{"compound": "zinc-blende boron arsenide", "system": "under biaxial strain of +2.4% in the (001) plane", "experimental value": "unstrained BAs (F-43m): volume = 13.63 Å³/atom (diffraction)", "method": "GFN1-xTB (tight binding)", "volume per atom [Å^3/atom]": 13.5}
{"compound": "CdInGaTe4", "space_group": "I-4, tetragonal", "method": "DFT-PBEsol", "volume per atom [Å^3/atom]": 32.6}
{"compound": "B11 ZrAg", "space_group": "P4/nmm", "experimental value": "volume = 19.85 Å³/atom (diffraction)", "method": "MEAM (force field)", "volume per atom [Å^3/atom]": 20.0}
{"compound": "CdHgZnTe3", "space_group": "P3m1", "method": "PET-OMAD-S (machine-learned potential)", "volume per atom [Å^3/atom]": 32.2}
{"compound": "V3W", "space_group": "Fm-3m, cubic", "method": "PET-OMAD-S (machine-learned potential)", "volume per atom [Å^3/atom]": 13.6}
{"compound": "alpha-GeTe", "space_group": "R3m", "experimental value": "GeTe (Fm-3m): volume = 27.27 Å³/atom (diffraction)", "method": "DFT-r2SCAN", "volume per atom [Å^3/atom]": 27.9}
{"compound": "β-sodium azide", "system": "ε_[0001] = +2%, uniaxial", "method": "DFT-r2SCAN", "volume per atom [Å^3/atom]": 14.3}
{"compound": "gamma-titanium aluminide", "method": "EAM (force field)", "volume per atom [Å^3/atom]": 16.7}
{"compound": "LiZnN (lithium zinc nitride)", "space_group": "F-43m, cubic", "experimental value": "volume = 9.67 Å³/atom (diffraction)", "method": "DFT-PBEsol", "volume per atom [Å^3/atom]": 9.5}
{"compound": "CoCuAl3", "space_group": "P3m1, trigonal", "method": "EAM (force field)", "volume per atom [Å^3/atom]": 15.7}
{"compound": "RuRh", "space_group": "R-3m", "method": "optB86b-vdW", "volume per atom [Å^3/atom]": 13.7}
{"compound": "wurtzite zinc oxide", "system": "under biaxial strain of -1.6% in the (0001) plane", "experimental value": "unstrained ZnO (P63mc): volume = 11.90 Å³/atom (298 K, diffraction)", "method": "PET-MAD-S 1.6 (machine-learned potential)", "volume per atom [Å^3/atom]": 11.6}